First-principles data

B3LYP gives fluorite TbO2 (space group Fm-3m) (4f electrons in the valence) a cell parameter a of 5.282 Å. Experimentally, it has a = 5.22 Å (fluorite type). B3LYP predicts that CuAg$_3$S$_2$ (space group No. 141) has a cell parameter a of 9.747 Å and a unit-cell parameter c of 11.202 Å. In experiments on it, a = 8.648, c = 11.788 Å (tetragonal jalpaite, powder, 300 K, diffraction). PBE predicts that spinel CuRh2S4 (space group Fd-3m) has a cell parameter a of 9.865 Å. In the lab, it shows a = 9.791 Å (diffraction). PBE0 gives tetragonal dimanganese antimonide a cell parameter a of 4.308 Å and a unit-cell parameter c of 6.552 Å. Measurements on Mn2Sb (P4/nmm) find a = 4.09, c = 6.57 Å (C38 type). vdW-DF-cx gives corundum-type Ta$_2$Mg$_4$O$_9$ (space group No. 165) a cell parameter a of 5.177 Å and a unit-cell parameter c of 14.049 Å. Measurements on Ta2Mg4O9 (P-3c1) find a = 5.165, c = 14.046 Å (diffraction). revTPSS gives L12 trinickel aluminide a cell parameter a of 3.514 Å. Measurements on Ni3Al (Pm-3m) find a = 3.57 Å (property table). RPBE gives Bi$_2$Sr$_2$O$_5$ (space group No. 62) (remark: it relaxed far from the starting structure) a cell parameter a of 18.920 Å, a lattice constant b of 6.200 Å and a unit-cell parameter c of 7.876 Å. In experiments on it, a = 14.293, b = 6.172, c = 7.651 Å (XRD, on the paper's own axes). optB88-vdW gives tetragonal CsAuBr3 perovskite (space group I4/mmm, tetragonal) a cell parameter a of 7.751 Å and a unit-cell parameter c of 11.367 Å. As measured, it has a = 7.787 Å (tetragonal distorted perovskite, single crystal, 298 K, single-crystal X-ray diffraction). revPBE+D3 predicts that defect chalcopyrite mercury indium selenide has a cell parameter a of 5.820 Å and a unit-cell parameter c of 11.517 Å. In the lab, it shows a = 5.764, c = 11.8 Å. BLYP predicts that orthorhombic ZnGeN2 (space group Pna21) has a cell parameter a of 5.575 Å, a lattice constant b of 6.567 Å and a unit-cell parameter c of 5.311 Å. When ZnGeN2 (Pna21) is measured, a = 6.45, b = 5.462, c = 5.193 Å (ordered orthorhombic, wurtzite-derived, powder X-ray diffraction, on the paper's own axes). r2SCAN+rVV10 predicts that calcite-type vanadium borate has a cell parameter a of 4.614 Å and a unit-cell parameter c of 14.446 Å. When it is measured, a = 4.573, c = 14.32 Å (diffraction). optB86b-vdW predicts that Na$_3$Li(SO$_4$)$_2$·6H$_2$O (space group No. 161) has a cell parameter a of 8.403 Å and a unit-cell parameter c of 30.178 Å. As measured, Na3Li(SO4)2·6H2O (R3c) has a = 8.44, c = 30.19 Å. PBE0 predicts that chromium(II) fluoride (space group No. 14) has a cell parameter a of 3.591 Å, a lattice constant b of 4.725 Å, a unit-cell parameter c of 5.537 Å and a beta of 121.50 degrees. In experiments on it, a = 3.513, b = 4.713, c = 5.565 Å (293 K, powder XRD, on the paper's own axes). revTPSS gives Ti$_4$AlN$_3$ (space group No. 194) a cell parameter a of 2.977 Å and a unit-cell parameter c of 23.385 Å. In the lab, it shows a = 2.98, c = 23.37 Å (MAX phase). revPBE+D3 gives PtTe (space group No. 166) a cell parameter a of 3.950 Å and a unit-cell parameter c of 19.263 Å. When PtTe (R-3m) is measured, a = 3.958, c = 19.819 Å (295 K, powder X-ray diffraction). optB88-vdW predicts that alabandite (manganese(II) sulfide) has a cell parameter a of 5.134 Å. Experimentally, MnS (Fm-3m) has a = 5.21 Å (NaCl type (B1), 299 K). PBE+U predicts that potassium trimolybdate (space group No. 15) has a cell parameter a of 14.381 Å, a lattice constant b of 8.489 Å, a unit-cell parameter c of 8.842 Å and a beta of 98.66 degrees. BLYP predicts that Au$_2$Er (space group No. 139) has a cell parameter a of 3.812 Å and a unit-cell parameter c of 9.130 Å. Experimentally, it has a = 3.665, c = 8.932 Å (CaC2 type). optB86b-vdW predicts that CdCl2-type nickel(II) chloride has a cell parameter a of 3.450 Å and a unit-cell parameter c of 16.947 Å. As measured, NiCl2 (R-3m) has a = 3.47 Å. rVV10 predicts that In$_2$Ag$_2$GeSe$_6$ (space group No. 9) has a cell parameter a of 12.978 Å, a lattice constant b of 7.665 Å, a unit-cell parameter c of 12.928 Å and a beta of 109.98 degrees. Experimentally, In2Ag2GeSe6 (Cc) has a = 12.692, b = 7.492, c = 12.644 Å (on the paper's own axes). vdW-DF3-opt2 gives iodine monochloride (space group No. 14) a cell parameter a of 11.639 Å, a lattice constant b of 4.263 Å, a unit-cell parameter c of 11.802 Å and a beta of 117.37 degrees. LAK gives potassium cyanide (space group No. 59) a cell parameter a of 4.149 Å, a lattice constant b of 5.990 Å and a unit-cell parameter c of 5.248 Å. Measurements on it find a = 4.192 Å (5 K, neutron powder diffraction, on the paper's own axes). r2SCAN gives tetragonal Pb$_2$CsBr$_5$ a cell parameter a of 8.531 Å and a unit-cell parameter c of 15.559 Å. In the lab, Pb2CsBr5 (I4/mcm) shows a = 8.476, c = 15.197 Å (powder XRD). r2SCAN predicts that cubic perovskite barium zirconate has a cell parameter a of 4.210 Å. When BaZrO3 (Pm-3m) is measured, a = 4.18 Å (cubic perovskite, single crystal XRD). MS2 predicts that rutile FeF2 (space group P42/mnm) has a cell parameter a of 4.670 Å and a unit-cell parameter c of 3.331 Å. Experimentally, it has a = 4.679, c = 3.304 Å (rutile). r2SCAN gives CsErZnSe3 (space group Cmcm) a cell parameter a of 4.122 Å, a lattice constant b of 16.078 Å and a unit-cell parameter c of 10.870 Å. When it is measured, a = 4.117, b = 15.816, c = 10.857 Å (153 K, diffraction, on the paper's own axes). vdW-DF3-opt2 predicts that marcasite-type ruthenium diarsenide (space group No. 58) has a cell parameter a of 5.457 Å, a lattice constant b of 6.211 Å and a unit-cell parameter c of 2.996 Å. Experimentally, RuAs2 (Pnnm) has a = 5.428, b = 6.183, c = 2.969 Å (diffraction, on the paper's own axes). optB86b-vdW predicts that CdDyCsSe$_3$ (space group No. 63) has a cell parameter a of 4.240 Å, a lattice constant b of 15.821 Å and a unit-cell parameter c of 11.039 Å. As measured, CdDyCsSe3 (Cmcm) has a = 4.242, b = 15.827, c = 11.083 Å (153 K, diffraction, on the paper's own axes). rVV10 gives LaCoGe3 (space group I4mm) a cell parameter a of 4.417 Å and a unit-cell parameter c of 10.019 Å. When it is measured, a = 4.351, c = 9.872 Å (tetragonal BaNiSn3 type, 300 K, powder X-ray diffraction). revPBE+D3 predicts that CdTbCsSe$_3$ (space group No. 63) has a cell parameter a of 4.222 Å, a lattice constant b of 15.927 Å and a unit-cell parameter c of 11.034 Å. When CdTbCsSe3 (Cmcm) is measured, a = 4.261, b = 15.832, c = 11.11 Å (153 K, diffraction, on the paper's own axes). r2SCAN predicts that SnPtHf (space group No. 216) has a cell parameter a of 6.344 Å. Experimentally, it has a = 6.31 Å (diffraction). r2SCAN0 predicts that IrGe (space group No. 62) has a cell parameter a of 5.559 Å, a lattice constant b of 3.500 Å and a unit-cell parameter c of 6.258 Å. Measurements on it find a = 5.611, b = 3.49, c = 6.281 Å (diffraction, on the paper's own axes).